Calculated properties

r²SCAN+D3(BJ) gives a 2D sheet of BiSb3Se2Te4 in Cm, monoclinic (2 ML) a CBM effective mass of 0.10 m0.
DFT-PBEsol predicts that B2 PtAl in Pm-3m has a length of lattice vector a of 3.057 Å, a ρ of 12.90 g/cm3, a mean NN distance of 2.648 Å and a shortest interatomic contact of 2.648 Å. In the lab, PtAl (P213) shows a density of 12.8 g/cm³ (X-ray).
DFT (LDA) gives a neutral Ti interstitial in HfTiS2Se2 in P2/m (24-atom cell) a N(E) within ~0.4 eV of EF of 0.449 states/eV per atom.
DFT-PBEsol gives a neutral missing magnesium atom in Zn4MgO5 in R-3m, rhombohedral (40-atom simulation cell) a computed widest gap in the density of states around EF of 1.484 eV and a computed energy gap between occupied and unoccupied states of 0.000 eV. Experiment gives Mg0.2Zn0.8O (wurtzite, P63mc) a band gap of 3.58 eV (film, 300 K, UV-Vis transmittance and reflectance).
DFT-PBE gives GeSi2 in P1, triclinic a length of lattice vector a of 3.928 Å, a unit-cell edge length b of 6.811 Å and a lattice parameter c of 10.38 Å.
HSE06@PBE predicts that Rb3BrI2 in P4/mmm, tetragonal has a computed smallest direct gap of 4.609 eV.
DFT-HSE06 predicts that MgV2O6 in C2/m has a computed widest gap in the density of states around EF of 3.932 eV and a computed energy gap between occupied and unoccupied states of 3.932 eV.
DFT-HSE06 predicts that Ti2GeO6 in C2 has a computed energy gap of 5.54 eV.
MACE-MPA-0 (machine-learned potential) gives Ti5ZrN6 in C2/m, monoclinic a volume per atom of 10.1 Å³ per atom.
DFT-PBE predicts that Nb3WO8 in Pmmm, orthorhombic has a N(E) within ~0.4 eV of EF of 0.474 states/eV per atom.
MACE-MPA-0 (machine-learned potential) gives a (010) slab of SnCdCu2O4 in C2/m, monoclinic (6.5 Å slab) a surface formation energy of 0.69 J/m².
DFT-PBE predicts that the (10-10) surface of In6PSb5 in P-3m1 (3.7 Å film) has a work function Φ of 4.29 eV.
r²SCAN+D3(BJ) gives MoSeS in C2/m an average spacing between adjacent layers of 6.384 Å.
DFT-r2SCAN gives the (101) surface of BaMn2Sb2 in I4/mmm (4.2 Å film) (remark: not the ground state) a total magnetic moment per atom of 1.62 μB/atom.
EAM (force field) gives a (0001) slab of dhcp Al (4.7 Å slab) a surface formation energy of 0.85 J/m². As measured, Al (phase not stated) has a mean surface energy of 1.08 J/m² (at melting point).
PET-MAD-S 1.6 (machine-learned potential) gives Ga5P3NAs in Cm, monoclinic a shear modulus (VRH average) of 55.86 GPa, a Hill Young's modulus EH of 138.2 GPa, a maximum zone-centre phonon frequency ω_max of the modelled cell of 552.1 cm^-1, an enthalpy of mixing ΔH_mix from the Cm end members Ga5P4As and Ga5N4As of 74.12 meV atom⁻¹, a Poisson's ratio (Hill) of 0.237 and a HV (empirical estimate) of 8.434 GPa.
HSE06@PBE predicts that a neutral gold-on-silver antisite in AuAgK4Sb2 in C2/m, monoclinic (32-atom simulation cell) (remark: doubtful) has a computed widest gap in the density of states around EF of 1.515 eV.
rev-vdW-DF2 predicts that a neutral germanium-on-antimony antisite in Ge2SbGaTe5 in P3m1, trigonal (36-atom simulation cell) has a N(E) within ~0.4 eV of EF of 0.361 states/eV per atom.
r²SCAN+D3(BJ) predicts that ZrHfS3Te in P3m1, trigonal has a length of lattice vector a of 3.712 Å and a lattice parameter c of 12.28 Å.
DFT (LDA) predicts that substitutional lithium on the magnesium site (site 2 of 2) in Mg4GeSnO8 in P3m1, trigonal (sublattice concentration 1/8) has a computed widest gap in the density of states around EF of 2.476 eV and a computed energy gap between occupied and unoccupied states of 0.000 eV.
optB88-vdW gives a neutral missing lanthanum atom in GaLaO3 in Imma, orthorhombic (30-atom supercell, referenced to the pure elements) (remark: doubtful: it includes the strain energy of another functional's geometry) a defect formation enthalpy ΔHf of 13.02 eV.
MEAM (force field) predicts that a (100) slab of MgLi4 in C2/m, monoclinic (6.8 Å slab) has a surface formation energy of 0.42 J/m².
DFT (LDA) predicts that a (100) slab of NbTiGe2 in Cmmm, orthorhombic (3.6 Å slab) has a computed energy gap of 0.00 eV.
PET-OMat-S (machine-learned potential) gives SnMn3 in P63/mmc, hexagonal an E_f of 0.09 eV per atom.